Calculated properties

Ga1 Sb1 Y4 [C2/c, no. 15]; r2SCAN; resistivity–mean free path product along the worst axis: 57.9 ×10⁻¹⁶ Ω m²; current spin polarisation P: 9 %
Se3 Sm1 Yb1 [Cmcm, no. 63]; r²SCAN+rVV10 (remark: One compound that might be among its lowest competing phases, Sm4Yb11Se22 (from the Materials Project, space group C2/m, with 37 atoms in its primitive cell), went uncalculated, so the energy above the hull may be too low); energy above hull (E$_{hull}$): 41 meV/atom
ordered Sr$_{0.5}$Ca$_{0.5}$YS$_2$ [P2/m, no. 10]; r2SCAN; bulk modulus B$_0$: 76 GPa
NbNi4Au [F-43m]; r2SCAN; average atomic basin volume of niobium from Bader analysis: 12.8 Å3; average atomic basin volume of nickel from Bader analysis: 11.0 Å3; average atomic basin volume of gold from Bader analysis: 17.9 Å3
Cu3 Sr1 [Pmmn, no. 59]; r2SCAN; resistivity–mean free path product along the worst axis: 34.8 ×10⁻¹⁶ Ω m²
Cu1 La8 Si2 [C2/m, no. 12]; r2SCAN; resistivity–mean free path product along the worst axis: 41.6 ×10⁻¹⁶ Ω m²
Ba2 In1 Pa1 S6 [P2$_1$/c, no. 14]; r²SCAN+rVV10; Ba 5p electron count per atom (filled states): 6.0; normalized first moment of the occupied Ba 5p projected density of states about the VBM: -11.75 eV; In 5s electron count per atom (filled states): 0.9; normalized first moment of the occupied In 5s projected density of states about the VBM: -6.25 eV; In 5p electron count per atom (filled states): 1.6; Pa 6d electron count per atom (filled states): 2.9
Ga1 Mg4 Zn1 [R-3m, no. 166]; r2SCAN; closest Mg–Ga contact distance: 2.78 Å; closest Mg–Zn contact distance: 2.79 Å
Al2 Ba1 Si2 [Cmcm, no. 63]; r2SCAN; ⟨ε$_2$^inter⟩ (800–2500 nm): 6.6
Ir1 Nb6 Rh5 [Immm, no. 71]; r2SCAN; density of electronic states at ε$_F$: 0.79 per eV per atom
NiV2S6 [C2/m]; r²SCAN+rVV10; absolute value of the nuclear quadrupole coupling constant of vanadium: 2.89 MHz; frequency of the uppermost V NQR line: 0.618 MHz
In1 La3 Rh1 [C2/m, no. 12]; r2SCAN; density of electronic states at ε$_F$: 0.87 per eV per atom
Mg1 O8 V4 [C2, no. 5]; r²SCAN+U; K/μ: 2.21; longitudinal acoustic velocity: 7.23 km/s; transverse speed of sound: 3.84 km/s; mean acoustic wave velocity: 4.29 km/s; T$_D$: 571 K; κ$_{min}$: 1.7 W/m·K
B1 Cs1 Pu1 S4 [P-1, no. 2]; r2SCAN; net magnetic moment μ: 0.00 μB per atom
Sm2Cu(SO4)2(TeO3)2 [P-1]; r2SCAN; closest S–O contact distance: 1.46 Å; closest Te–O contact distance: 1.89 Å; closest Cu–O contact distance: 1.94 Å; closest Sm–O contact distance: 2.34 Å
K2Ga2Se3 [C2/m]; r²SCAN+rVV10; energy above hull (E$_{hull}$): 0.0 meV/atom; cohesive energy (E$_{coh}$): 3.37 eV atom⁻¹; calculated density: 3.92 g/cc